intermetallic ZrTi₂V₆Mn₃ (Immm, orthorhombic) | mBEEF | calculated energy gap: 0.00 eV
MoVS₃Te (P3m1, trigonal), iron atom occupying a molybdenum lattice site (3-fold site), sublattice concentration 1/6 | SOGGA | electronic density of states near the Fermi level (within about 0.4 eV): 0.469 states/eV per atom | electron spin polarization in an energy window around E_F: -11.35 % | total magnetic moment per cell: 5.718 μB | maximum site-projected spin moment: 1.108 μB
PbSnO3 (R-3), Sb substituting for Sn, 1 in 8 | DFT (r2SCAN) | a-axis lattice constant: 5.444 Å | unit-cell parameter c: 20.03 Å | ⟨d⟩ from the doped site to its 6 NNs: 2.054 Å | relative change in volume per atom: -1.526 %
HfTe₃Se (Ama2, orthorhombic) | r2SCAN+SOC | formation energy from the elements: -0.64 eV per atom
intermetallic CaPdBi, (100) film, around 11 Å in thickness, indices relative to the ordered structure's axes | hybrid DFT (HSE06) | calculated energy gap: 0.00 eV
4H-tin disulfide, hafnium atom occupying a tin lattice site, 12.5% Hf doping | hybrid DFT (HSE06) | calculated largest spacing between adjacent energy levels near the Fermi level: 1.628 eV | calculated gap between the highest occupied and lowest unoccupied levels: 1.628 eV; vs experiment: undoped SnS2 (4-layer polytype, P63mc): band gap 2.22 eV (optical absorption)
KPbF₂Br (100) (Cmcm, orthorhombic), slab thickness = 8.9 Å | vdW-DF-cx (remark: doubtful: it includes the strain energy of another functional's geometry) | specific surface energy: 0.50 J/m²
intermetallic Ca₂Au₄Zn₃Ga (C222, orthorhombic), nickel atom occupying a gold lattice site (site 3 of 3), sublattice concentration 1/12 | r2SCAN+rVV10 | ΔE_sub: 0.65 eV
Ga4PSb3 (R3m) | r2SCAN+SOC | electronic density of states near the Fermi level (within about 0.4 eV): 0.038 states/eV per atom
rubidium lithium aluminum fluoride Rb₂LiAlF₆ (P3̄m1, trigonal), (112̄0) surface, slab thickness = 11.7 Å | DFT (r2SCAN) | E_vac − E_CBM: 1.00 eV
intermetallic ZrTiSn (101̄0) (P6̄2m, hexagonal), slab thickness = 6.4 Å | hybrid DFT (HSE06) | calculated energy gap: 0.00 eV
potassium zinc phosphide KZnP (P6₃/mmc, hexagonal), (112̄0) surface, slab thickness = 8.1 Å | DFT (LDA) | specific surface energy: 0.71 J/m²
ilmenite-type zinc metastannate (R3̄, rhombohedral), cobalt atom occupying a zinc lattice site, 25% Co doping | DFT (LDA) | calculated gap between the highest occupied and lowest unoccupied levels: 0.000 eV
intermetallic MgLa₂Co₂ (100) (C2/m, monoclinic), slab thickness = 8.7 Å | DFT (r2SCAN) | work function φ: 2.81 eV
intermetallic ScAgZn₂ (110) (Fm3̄m, cubic), slab thickness = 9.0 Å | DFT (LDA) | calculated energy gap: 0.00 eV
ordered Sn₀.₄Ge₀.₆ (C2, monoclinic), manganese atom occupying a tin lattice site (next to 2 Ge and 2 Sn), sublattice concentration 1/12 | DFT-PBEsol | ΔE_sub: 1.90 eV
Ga6P5As (P2) | DFT (r2SCAN) | a-axis lattice constant: 5.484 Å | b lattice parameter: 5.485 Å | unit-cell parameter c: 8.667 Å
intermetallic La₂Ir₂Cu (C2/m, monoclinic), neutral copper-on-iridium antisite defect, 30 atoms per supercell | DFT-PBEsol (remark: doubtful: it relaxed to a cell whose proportions differ from the given one's by over 8%) | electronic density of states near the Fermi level (within about 0.4 eV): 0.646 states/eV per atom
CrGeO₄ (110) (I4₁md, tetragonal), slab thickness = 4.4 Å | PBEsol+DMFT | largest persistent d-electron local moment in the paramagnet: 1.965 μB | instantaneous d-shell moment (maximum over sites): 2.333 μB
ordered Ba₀.₅Ca₁.₅Ge (110) (Pmc2₁, orthorhombic), slab thickness = 4.3 Å | hybrid DFT (HSE06) (remark: doubtful: the gap is so narrow that the bands may be crossed or inverted) | calculated direct band gap: 0.187 eV
Pb2TiZrO6 (Pmm2) | hybrid DFT (HSE06) | mean atomic volume: 13.9 Å³/atom
intermetallic Mg₂YPd₃ (P4/mmm, tetragonal) | DFT (r2SCAN) | a-axis lattice constant: 3.294 Å | unit-cell parameter c: 9.784 Å
ordered TiV₄Ge₀.₅Si₂.₅ (P1, triclinic), neutral hydrogen interstitial, 32 atoms per supercell | DFT-PBEsol (remark: doubtful: it relaxed to a cell whose proportions differ from the given one's by over 8%) | electronic density of states near the Fermi level (within about 0.4 eV): 0.766 states/eV per atom
barium palladium silicide BaPd₆Si₄ (P6̄m2, hexagonal) | HISS | electronic density of states near the Fermi level (within about 0.4 eV): 0.310 states/eV per atom
Pd3Zn2Al2 (R-3m), (10-11) surface, 10.8 Å film | mTASK | electronic density of states near the Fermi level (within about 0.2 eV): 0.282 states/eV per atom
Ni4ZnAl3 (P4/mmm), (110) surface, 8.1 Å film | hybrid DFT (HSE06) | calculated energy gap: 0.00 eV
Rh3Cu4 (I4/mmm), (110) surface, 5.7 Å film | DFT (LDA) | work function φ: 5.13 eV
intermetallic Au₄In (100) (I4/m, tetragonal), slab thickness = 9.9 Å | hybrid DFT (HSE06) | electronic density of states near the Fermi level (within about 0.2 eV): 0.256 states/eV per atom
NbCuSn (Pnma), (010) surface, 3.9 Å film | hybrid DFT (HSE06) | calculated energy gap: 0.00 eV
Y₂C₃N₆ (C2/m, monoclinic), germanium atom occupying a nitrogen lattice site (site 3 of 3), sublattice concentration 1/18 | r2SCAN+rVV10 | ΔE_sub: 6.01 eV
intermetallic Ni₄Cu (C2/m, monoclinic) | EAM (force field) | mean atomic volume: 11.1 Å³/atom
Pt2Te3 (R-3m), Ni substituting for Pt (next to 6 Te), 1 in 16 | DFT (r2SCAN) | electronic density of states near the Fermi level (within about 0.4 eV): 0.341 states/eV per atom